DFT results

Calculations on wurtzite SiC (-0.8% biaxial strain in the (10-10) plane) with Tersoff (force field) yield a mean atomic volume of 9.7 Å³ per atom. Experimentally, unstrained SiC (P63mc) has a volume of 10.34 Å³/atom (diffraction).
With SevenNet-l3i5 (machine-learned potential), we obtain for NaYGe2O6 (P4/mmm) an isotropic shear modulus μ (Hill approximation) of 101.3 GPa, a modulus of elasticity (Hill average) of 254.8 GPa, a single-crystal elastic constant C11 of 296.2 GPa, a single-crystal elastic constant C12 of 101.6 GPa, a single-crystal elastic constant C13 of 123.7 GPa and a single-crystal elastic constant C33 of 290.1 GPa.